{"compound": "Ag₂BeSe₄Sn", "space_group": "No. 121", "system": "+2% isotropic strain within the (001) plane", "method": "DFT (r2SCAN)", "average volume per atom [Å³/atom]": 25}
{"compound": "Ag₃AsS₄", "space_group": "No. 31", "method": "DFT (PBEsol)", "average volume per atom [Å³/atom]": 22, "experiment": "volume 22.33 Å³/atom (diffraction)"}
{"compound": "In5AlP4Bi2", "space_group": "P3m1", "method": "rVV10", "average volume per atom [Å³/atom]": 30}
{"compound": "Ga₃O₂Y₆", "space_group": "No. 139", "method": "DFT (PBEsol)", "average volume per atom [Å³/atom]": 22}
{"compound": "MgPb₃S₆Sn₂", "space_group": "No. 12", "method": "PET-OMAD-S (machine-learned potential)", "average volume per atom [Å³/atom]": 24}
{"compound": "Al₃Ta₅", "space_group": "No. 140", "method": "DFT (PBEsol)", "average volume per atom [Å³/atom]": 17}
{"compound": "KSe₂Y", "space_group": "No. 166", "method": "MACE-MPA-0 (machine-learned potential)", "average volume per atom [Å³/atom]": 30}
{"compound": "CrN₂W", "space_group": "No. 25", "system": "+1.6% isotropic strain within the (001) plane", "method": "DFT (PBEsol)", "average volume per atom [Å³/atom]": 9}